Simulation summary

At the GGA-PBEsol level, Pt3IrGe2Si2 (Pm) (+1.5% biaxial strain in the (010) plane) shows a DOS within ~0.2 eV of EF of 0.253 states/eV per atom, a strain energy Es of 4.511 meV per atom and an average in-plane normal stress (+ tensile, − compressive) of 3.224 GPa.
At the GGA-PBEsol level, GeHfCSn (P3m1, no. 156) shows a formation enthalpy of 0.18 eV atom⁻¹.
At the revTPSS level, NiAg2Al3 (P4/mmm) (-1.5% biaxial strain in the (001) plane) shows a DOS within ~0.2 eV of EF of 0.309 states/eV per atom.
At the DFT-LDA level, 2H-tungsten diselenide shows an atomic volume of 19.5 Å³ per atom. Experimentally, WSe2 (P63/mmc) has a volume of 20.15 Å³/atom (diffraction).
At the AM05 level, Mo3ReS8 (Pmm2, no. 25) shows a DOS within ~0.4 eV of EF of 0.240 states/eV per atom.
At the GGA-PBE level, ScGa2AlO6 (R3) (-1% uniaxial strain along [11-20]) shows an atomic volume of 10.1 Å³ per atom.
At the GGA-PBEsol level, TiMo2NbCo8 (P3m1) shows a DOS within ~0.4 eV of EF of 1.541 states/eV per atom, a spin polarization near the Fermi level of -1.70 % and a max. atomic spin moment ms of 0.289 μB.
According to PBE0, ScAgBr4 (P2/m, no. 10) has a computed band gap of 3.34 eV.
At the optB88-vdW level, Nb2S3Se (P-6m2, no. 187) (remark: doubtful) shows a DOS within ~0.4 eV of EF of 0.708 states/eV per atom.
According to GGA-PBEsol, GaAlPSb (P3m1, no. 156) (+1% biaxial strain in the (0001) plane) has an atomic volume of 24.8 Å³ per atom.
According to GGA-PBEsol, Ti2NbVS8 (Pmmm, no. 47) has a theoretical density of 3.679 g/cm3, a mean distance to the closest neighbouring atom of 2.343 Å, a cell parameter a of 3.269 Å, a lattice constant b of 8.237 Å, a cell parameter along the c axis of 8.313 Å and a mean distance between the sulfur site and the 3 closest atoms of 2.382 Å.
According to SevenNet-l3i5 (machine-learned potential), K2TaNbO6 (Amm2) has a formation enthalpy of -2.56 eV atom⁻¹.